First-principles data

Q: What does DD-PBE0 give for Ba3ZnO4 in R-3c?
A: The calculated minimum direct band gap is 4.028 eV.

Q: What does vdW-DF3-opt2 give for CaN6 in P21/m?
A: The enthalpy of formation is -0.26 eV/atom.
As measured, CaN6 (Fddd) has a formation enthalpy of 0.0217 eV/atom (298 K).

Q: What does DFT-HSE06 give for Y2Sc2InN5 in Imm2?
A: The calculated band-gap energy is 1.67 eV.

Q: What does MACE-MPA-0 (machine-learned potential) give for NaCuSe in Cmme (remark: doubtful: it relaxed to a cell whose proportions differ from the given one's by over 8%; without LO-TO splitting)?
A: The top zone-centre optical mode is 302 cm^-1.

Task: estimate the evGW@r2SCAN result for Na2LaSbTe3S in Pm.
Answer: calculated band-gap energy 2.12 eV

Task: estimate the DFT-PBEsol result for CdTiN2 in P3m1 (remark: doubtful: the cell is unstable against strain in DFT).
Answer: second-order elastic constant C11 161.3 GPa, second-order elastic constant C12 272.8 GPa, second-order elastic constant C13 110.3 GPa, second-order elastic constant C33 391.9 GPa and second-order elastic constant C44 23.34 GPa

Task: estimate the DFT-HSE06 result for Li2UF8 in I4/mmm.
Answer: calculated band-gap energy 4.74 eV

Q: What does HSE06+BSE give for InBiSb2S3Te3 in Pm?
A: The median photon energy hν for optical transitions is 2.409 eV.

Task: estimate the DFT-PBEsol result for La2YCu3O6 in C2/m (+3% biaxial strain in the (001) plane, other dimensions held).
Answer: ⟨dNN⟩ 1.969 angstrom, distance from oxygen to the closest atom in its first coordination shell 1.822 angstrom and longest O–neighbour distance in the first coordination sphere 1.830 angstrom

Q: What does mBEEF give for TaMnRh6 in P4/mmm (remark: doubtful: it includes the strain energy of another functional's geometry)?
A: The enthalpy of formation is -0.44 eV/atom.

Q: What does MACE-MPA-0 (machine-learned potential) give for FePdCu2 in I-4m2?
A: The second-order elastic constant C44 is 85.61 GPa, the ν_VRH is 0.338, the speed of sound (longitudinal, polycrystalline) is 5.079 km s⁻¹, the polycrystalline transverse sound velocity is 2.511 km s⁻¹ and the Debye temperature derived from elastic moduli is 356.7 K.

Task: estimate the DFT-PBEsol result for PbTiGeO5 in C2/c (at 16 GPa).
Answer: volume per atom 11.6 Å³/atom

Task: estimate the HSE06+D3 result for CH4N2S in P21/c (at 4 GPa).
Answer: longest S–neighbour distance in the first coordination sphere 1.613 angstrom and ΔV/V0 -17.34 %

Q: What does PBEsol+SOC give for GdMn2Si2 in I4/mmm (+1.6% biaxial strain in the (001) plane, other dimensions held)?
A: The net spin moment is 2.08 μB per atom.
As measured, unstrained GdMn2Si2 (tetragonal ThCr2Si2-type, I4/mmm) has a saturation moment per atom of 0.9 μB (5 K, vibrating sample magnetometry).

Q: What does DFT-HSE06 give for Hf2Mn in I4/mmm (remark: without LO-TO splitting)?
A: The top zone-centre optical mode is 225 cm^-1.

Task: estimate the DD-r2SCANH result for C3H3BrO2 in Cmc21 (at 3 GPa).
Answer: threshold energy for strong absorption (10 per micrometer) 5.259 eV, reflectance R at λ = 589 nm 8.863 %, 589 nm refractive index 1.848, absorption index k at 589 nm 0.000, 193 nm refractive index 1.331 and absorption index k at 193 nm 0.605